According to r²SCAN+D3(BJ), the (110) surface of MgSc5Ir4 (P4/mmm) (4.4 Å film) has a specific surface energy of 1.8 J/m².
At the DFT (r2SCAN) level, Pu4S3OF4 (I-42m) (remark: doubtful) shows a near-Fermi-level density of states (DOS, window half-width ≈ 0.4 eV) of 0.679 states/eV per atom and a near-E_F spin polarization of 100 %.
According to DFT (r2SCAN), titanium orthosilicate (I41/a) (remark: doubtful) has an electron band mass of 3.51 m_0.
When MnS2 (Pa-3) is measured, the volume is 18.76 Å³/atom (diffraction). According to rVV10, manganese disulfide (P-3m1) has a volume of 18 Å3/atom.
According to DFT (r2SCAN), Rb2Mn3Se4 (Ibam) (remark: not the ground state) has a maximum atom-resolved spin moment of 4.495 Bohr magnetons.
According to SCAN+rVV10, FePt2Au3 (Cm) (remark: doubtful: it includes the strain energy of another functional's geometry) has a formation energy per atom of 0.0 eV/atom.
According to DFT (r2SCAN), Hf2As(10-10) (P-62m) (18.7 Å thick film) has a specific surface energy of 1.4 J/m².
At the hybrid DFT (HSE06) level, Ti3Mo3Ge2Si (P-62m) shows a near-Fermi-level density of states (DOS, window half-width ≈ 0.2 eV) of 0.556 states/eV per atom.
According to DFT (PBEsol), ordered In0.25Ga0.75P0.75Sb0.25 (Pm) has a compression modulus of 68 GPa.
In the lab, Mo2C (phase not stated) shows a work function of 4.74 eV. According to r²SCAN+SOC, the (010) surface of Mo2C (Pnnm) (5.2 Å film) has a work function Φ of 3.6 eV.
According to DD-r²SCANH, a phosphorus atom occupying a nitrogen lattice site (next to 2 Al, 1 Ga and 3 Sc) in Sc2Ga3AlN6 (C2/m) (on 1 of 18 sublattice sites) has a calculated maximum bandgap in the neighbourhood of the Fermi energy of 2.647 eV and a calculated energy gap between occupied and unoccupied states of 2.647 eV.
At the DFT (r2SCAN) level, Ti7V3Si6 (P-62m) shows an a-axis lattice constant of 7.375 Å and a lattice parameter c of 5.057 Å.
According to DFT (r2SCAN), Se substituting for S (3-fold site) in SnGe4S2Te3 (Cm) (1 in 6) (remark: doubtful: the cells may differ in a second way, such as a distortion that only some of them made, so their differences needn't come from the stated change) has a calculated maximum bandgap in the neighbourhood of the Fermi energy of 0.616 eV and a calculated energy gap between occupied and unoccupied states of 0.616 eV.
At the r²SCAN+D3(BJ) level, Ba2Pt3(110) (Cmce) (7.3 Å thick film) shows a specific surface energy of 1.2 J/m².
According to SevenNet-0 (machine-learned potential), K2CuO2 (I4/mmm) has a compression modulus of 31 GPa.
At the r²SCAN+rVV10 level, a magnesium atom occupying a silver lattice site in Ag2MnF5 (C2/c) (on 1 of 8 sublattice sites) shows a total magnetic moment per cell of 1 Bohr magnetons and a maximum atom-resolved spin moment of 4.345 Bohr magnetons.
According to r²SCAN+SOC, zirconium monosulfide(100) (P4/nmm) (16.1 Å thick film) has a near-Fermi-level density of states (DOS, window half-width ≈ 0.2 eV) of 0.500 states/eV per atom.
According to hybrid DFT (HSE06), H4NF (P-43m) has a modulus of rigidity (Hill average) of 20.05 GPa, a modulus of elasticity (Hill average) of 52.80 GPa, a C11 of 88.79 GPa, a C12 of 27.58 GPa, a C44 of 15.01 GPa and a polycrystalline Poisson's ratio ν (Hill average) of 0.317.
At the DFT (LDA) level, the neutral tellurium vacancy (site 9 of 9) in BiSb5Te9 (P3m1) (45-site supercell, all Δμ = 0 relative to the elemental phases) (remark: doubtful: it includes the strain energy of another functional's geometry) shows a defect formation enthalpy ΔH_f of 1.9 eV.
According to MACE-MPA-0 (machine-learned potential), FeCo2Ge2 (Pmma) has a compression modulus of 166 GPa.
According to hybrid DFT (HSE06), ordered Mg0.25Cd0.75S0.75Se0.25(11-20) (P3m1) (4.1 Å thick film) has a calculated direct band gap of 3.482 eV.
According to B3PW91, a neutral Sr vacancy in SrAl2Se2Te2 (Cccm) (28-atom cell) has a calculated energy gap between occupied and unoccupied states of 0.000 eV.
According to r²SCAN+rVV10, a germanium atom occupying an antimony lattice site (site 1 of 3) in BiSb3S6 (P21/m) (on 1 of 12 sublattice sites) has a substitution energy of 0.8 eV.
According to DFT (r2SCAN), V7Ru5(010) (Cmmm) (6.3 Å thick film) has an average nearest-neighbor distance of 2.518 Å, a slab thickness between the outermost nuclei of 4.186 Å and a smallest interatomic separation of 2.476 Å.
At the DFT (LDA) level, the (10-10) surface of Mn3Sn (P63/mmc) (4.6 Å film) (remark: doubtful: the run may have ended in a false, metastable or unconverged electronic or spin state) shows a near-Fermi-level density of states (DOS, window half-width ≈ 0.2 eV) of 2.204 states/eV per atom and a maximum atom-resolved spin moment of 0.000 Bohr magnetons.
According to PET-OMat-S (machine-learned potential), the neutral indium vacancy in InGeI3 (Cmcm) (30-site supercell, all Δμ = 0 relative to the elemental phases) has a defect formation enthalpy ΔH_f of 0.6 eV.
According to hybrid DFT (HSE06), La2Cd3Ga2 (C2/m) has a formation energy per atom of -0.5 eV/atom.
At the DFT (r2SCAN) level, Cd6TeS4Se (Cm) (remark: doubtful) shows a hole effective mass (harmonic mean over directions) of 0.393 m_0.
At the r²SCAN+D3(BJ)-ATM+SOC level, neutral antisite calcium on the yttrium sublattice in CaYSeS (R3m) (calculated in a cell of 28 atoms) shows a near-Fermi-level density of states (DOS, window half-width ≈ 0.4 eV) of 0.326 states/eV per atom.
At the r²SCAN+SOC level, neutral antisite platinum on the silver sublattice in Zr4PtAg (P4/mmm) (calculated in a cell of 24 atoms) shows a near-Fermi-level density of states (DOS, window half-width ≈ 0.4 eV) of 0.623 states/eV per atom.
According to SG4, Ir3CuZn4(100) (I4/mmm) (4.2 Å thick film) has a work function Φ of 4.6 eV.
At the BEEF-vdW level, the (010) surface of Cd4S3Se (C2/m) (9.6 Å film) (remark: doubtful: it includes the strain energy of another functional's geometry) shows a specific surface energy of 0.6 J/m².